First-principles data

At the DFT (PBEsol) level, Zr3CBi (space group Cmcm) shows a modulus of rigidity (G) of 65 GPa and a Young's modulus E of 166 GPa.
At the r2SCAN meta-GGA level, LiMg6 (space group R-3) shows a ΔH_f of -0.01 eV per atom.
At the Boltzmann equation in r2SCAN level, olivine-type Li2ZnCl4 shows a mean phonon Γ/ω at 300 K (r2SCAN BTE) of 16.10 %.
According to r2SCAN meta-GGA, Li2Ni5O9 (space group P1) has a density of 5.00 g cm⁻³, a decomposition energy (negative if stable) of 40 meV per atom and a cohesive energy of 4.53 eV per atom.
At the isotropic Eliashberg theory in r2SCAN level, Sc4GaS3 (space group P6_3/mmc) (spin-orbit: if heavy) shows a T_c from the isotropic Eliashberg equations using r2SCAN with any SOC correction applied of 3.3 K.
At the HSE06 hybrid DFT level, NiO (space group Fm-3m) (temperature: 300) shows a HSE06-BTE ratio of four-phonon to total scattering for heat-conducting modes at T = 300 K of 10.0 % and a κ-weighted median phonon MFP (HSE06, BTE, 300 K) of 165.3 nm.
According to r2SCAN meta-GGA, MoBe (space group Cmcm) has a spin polarization P of the electric current (P < 0 for minority spin) of 0.00 %, a smallest principal plasma frequency of 2.57 eV, a largest principal value of the plasma frequency tensor of 3.51 eV, a bulk resistivity times mean free path, ρ_0λ of 28.9 10⁻¹⁶ Ω m², a ρλ along the best axis of 23.5 10⁻¹⁶ Ω m² and a highest ρλ among the transport axes of 34.3 10⁻¹⁶ Ω m².
According to perturbation theory (r2SCAN), ordered Cd0.8Zn0.2Se (space group I-4) (temperature: 900, bands: hse06, carriers: electrons, doping: 19) has an electronic contribution to the dielectric constant as entered in AMSET of 6.5.
According to r2SCAN+rVV10 with independent particles and HSE06's gap, ordered Mg0.5Hg0.5Te (space group R3m) has a variation of the optical absorption onset with polarisation of 0.20 eV, a high-frequency dielectric constant ε_∞ in the independent-particle approximation of 7.94 and an α(589 nm) of 11.37 per μm.
At the r2SCAN meta-GGA level, PrGeH (space group Cmcm) shows a ΔH_f of -0.84 eV per atom.
At the r2SCAN meta-GGA level, the (111) surface of RuCu2Al7 (space group P4/mnc) shows a work function φ of 4.37 eV.
According to r2SCAN+rVV10, Pb2MoO5 (space group C2/m) has a B_0 of 40 GPa.
According to r2SCAN meta-GGA, K2Ti4O9 (space group C2/m) has a V/N of 13.3 Å^3/atom.
At the r2SCAN meta-GGA level, Sr3CrSe5 (space group P6_3/mcm) shows a largest atomic magnetic moment of 2.88 Bohr magnetons, a μ_0M_s of 0.00 T, a magnitude of the spin polarisation of the Fermi-level density of states of 0.00 % and an energy change from FM to the most stable non-FM ordering of -21 meV per magnetic atom.
According to r2SCAN meta-GGA, the (10-10) face of Mg7Tl2 (space group P-31m) has a work function φ of 3.61 eV.
At the HSE06 hybrid DFT level, InSeBr (space group P2_1/c) shows a theoretical smallest direct gap of 2.66 eV.
At the r2SCAN meta-GGA level, LuScO2 (space group R-3m) shows a net spin moment of 0.00 μB per atom.
According to r2SCAN+U, NaV2O5 (space group Pmmn) has a largest atomic magnetic moment of 0.39 Bohr magnetons, a μ_0M_s of 0.00 T and an energy change from FM to the most stable non-FM ordering of -8 meV per magnetic atom.
At the the Bethe-Salpeter equation for an X-ray absorption spectrum (on r2SCAN's bands) level, Sr2GaGeP (space group P2_1/m) shows a σ_abs at the first P K-edge XAS peak (BSE) of 0.16 Mb.
According to r2SCAN meta-GGA, m = 4 monophosphate tungsten bronze W2O4(PO4) has a V/N of 13.9 Å^3/atom. In experiments on it, the volume is 13.69 Å³/atom (diffraction).
At the r2SCAN meta-GGA level, the (013) surface of DyMnFe (space group Imma) shows a surface energy per unit area of 1.43 J/m^2.
According to linear response in r2SCAN, LiSc4Al3 (space group R-3m) has an electron-phonon coupling strength of 0.25.
According to r2SCAN meta-GGA, the (01-13) surface of BiCuTe2 (space group P3m1) has a surface energy per unit area of 0.22 J/m^2.
According to r2SCAN+DMFT at 600 K with a fixed double counting, MnPtZn2 (space group Pmmn) has a change in resistivity ρ on lowering the assumed scattering rate from Γ to Γ/10 of 3 %, a S²σ (paramagnetic, DMFT, T = 600 K) of 1.1 μW/(cm K²) and a paramagnetic DMFT electronic thermal conductivity at 600 K of 9.8 W/(m·K).